Benchmark for K2OsO2Cl4 (I4/mmm)

### Lattice constant c
| source | value | notes |
|---|---|---|
| expt. | 8.77 Å | S1_2 |
| expt. | 8.752 Å | tetragonal, X-ray diffraction |
| DFT-HSE06 | 8.849 Å | calculated |

### Density
| source | value | notes |
|---|---|---|
| expt. | 3.42 g/cm³ | - |
| expt. | 3.4 g/cm³ | tetragonal, single crystal |
| DFT-r2SCAN | 3.44 g/cm³ | calculated |
| rev-vdW-DF2 | 3.56 g/cm³ | calculated |
| DFT-HSE06 | 3.266 g/cm³ | calculated |
| DFT-PBE | 3.19 g/cm³ | calculated |
| r2SCAN+rVV10 | 3.63 g/cm³ | calculated |

### Volume
| source | value | notes |
|---|---|---|
| expt. | 23.76 Å³/atom | diffraction |
| MACE-MPA-0+D3(BJ) (machine-learned potential) | 25.03 Å³/atom | calculated |
| DFT-PBE | 25.56 Å³/atom | calculated |
| DFT-r2SCAN | 23.68 Å³/atom | calculated |
| r2SCAN+D3(BJ)-ATM | 22.92 Å³/atom | calculated |
| rev-vdW-DF2 | 22.94 Å³/atom | calculated |
| DFT-PBEsol | 23.29 Å³/atom | calculated |
| MS0 | 24.09 Å³/atom | calculated |
| r2SCAN+rVV10 | 22.49 Å³/atom | calculated |
| DFT (LDA) | 20.82 Å³/atom | calculated |
| SevenNet-l3i5 (machine-learned potential) | 25.36 Å³/atom | calculated |
| DFT-HSE06 | 24.98 Å³/atom | calculated |

### Lattice constant a
| source | value | notes |
|---|---|---|
| expt. | 6.991 Å | tetragonal, X-ray diffraction |
| expt. | 7 Å | S1_2 |
| DFT-HSE06 | 7.129 Å | calculated |